Compound  Symmetry  System  Method  Remark  Result  observed
K2BaTa2O7  No. 139  -  r2SCAN+SOC  -  volume 14.7 Å^3/atom  -
Nb2TaRh  P4/mmm  -  PBEsol  -  elastic tensor component C13 164.3 GPa; elastic tensor component C33 312.2 GPa; elastic tensor component C44 70.17 GPa; unscreened plasma energy averaged over polarisation directions 5.317 eV; in-plane Drude plasma frequency 5.558 eV; intraband plasma frequency ωp (E ∥ c) 4.801 eV  -
Li2AlIrO4  No. 10  -2% (100) biaxial strain  r2SCAN  -  static relative permittivity 14.7  -
RbK2ReO4  No. 82  at a pressure of 5 GPa  r2SCAN  -  volume 17.1 Å^3/atom  -
MnFe2Pb3  Cmmm  -  PBEsol  -  longitudinal sound velocity vl (polycrystalline) 3.524 km/s; shear sound speed (polycrystalline) 1.997 km/s; Debye temperature from elastic wave velocities 247.0 K  -
W2TiC3  No. 139  -  RPA@r2SCAN  -  enthalpy of formation -0.25 eV/atom  -
Hf4PbGe  I422  -  r2SCAN  -  enthalpy of formation -0.33 eV/atom  -
SrMgSn3  No. 119  -  vdW-DF3-opt1  -  enthalpy of formation -0.37 eV/atom  -
LaPtIrGe2  No. 119  -  LAK  -  volume 19.6 Å^3/atom  -
NS2O  No. 2  -  HSE06+D3(BJ)  -  calculated energy gap 2.94 eV  -
La3FeBi  No. 160  -1% (0001) biaxial strain  MACE-MPA-0 (machine-learned potential)  -  strain energy per atom 1.807 meV per atom; direction-averaged in-plane stress σip (positive for tension) -0.980 GPa  -
BaRh2GaAs  No. 107  -1% (100) biaxial strain  LAK  -  density of states N(E) averaged over approximately EF ± 0.2 eV 0.258 states/eV per atom  -
Ti4Cr  No. 87  +3% biaxial strain parallel to (001), zero out-of-plane strain  HSE06  -  minimum optical phonon frequency ω_min at the Γ point (imaginary modes negative) 116.8 cm-1  -
Sc2ZrTiCu8  No. 139  -  HSE06  -  magnetic moment per atom 0.10 μ_B/atom  -
Heusler FeCo2In  -  -  LDA  -  volume 12.3 Å^3/atom  volume 11.67 Å³/atom (diffraction)
Hg4ZnS3Se2  No. 160  at the lattice parameters of Cd4ZnS3Se2  HSEsol  -  calculated minimum vertical band gap 0.270 eV  -
LiAgIn2S4  I-4  -  r2SCAN  -  calculated energy gap 1.75 eV  -
MnAl4  No. 229  -  HSE06  -  volume 18.4 Å^3/atom  -
Nb2MoAu  No. 123  -  HSE06  without LO-TO splitting  highest phonon wavenumber at q = 0 (without LO–TO splitting) 253 cm-1  -
Rb2Mg2PBi  No. 99  -  PBEsol  -  conduction-band effective mass 0.10 mₑ  -
Pb2SnCdSe4  Pm  on the lattice of Pb2SnZnSe4  r2SCAN  -  calculated energy gap 1.17 eV  -
InAl4As4Sb  No. 160  -  LDA  -  enthalpy of formation -0.35 eV/atom  -
Ti3Cu3SiGe2  No. 189  at the lattice parameters of Sc3Cu3SiGe2  HSE06  -  calculated energy gap 0.00 eV  -
CdZn3S2Se2  No. 6  -  PBEsol  -  enthalpy of formation -0.70 eV/atom  -